First-principles data

r²SCAN predicts that YGa (space group Cmcm, No. 63) has a D_calc of 5.509 g cm⁻³, an avg. NN distance r_NN of 2.827 Å, a cell length a of 4.339 Å, a unit cell dimension b of 10.85 Å, a c-axis lattice parameter of 4.065 Å and a mean bond length between the Ga site and its 2 nearest neighbours of 2.601 Å. Experiment gives it a = 4.302, b = 10.86, c = 4.073 Å (diffraction, on the paper's own axes).